Computed values

- AgIn2 (Fm-3m): LDA volume 22.4 Å³/atom; vs expt.: AgIn2 (I4/mcm): volume 22.17 Å³/atom (diffraction)
- BaBi2CaI2O4 (Amm2), +1% (001) biaxial strain: PBEsol static dielectric constant 16.4
- Ti2W (I4/mmm), -1.5% biaxial strain in the (001) plane: PBEsol+DMFT largest lasting moment of a d shell in the paramagnet 0.194 μB, largest instantaneous moment of a d shell 1.630 μB, mass enhancement of the quasiparticles 1.152
- Co2Fe2NiPt (P4/mmm): r²SCAN+rVV10 net magnetic moment 1.82 μB/atom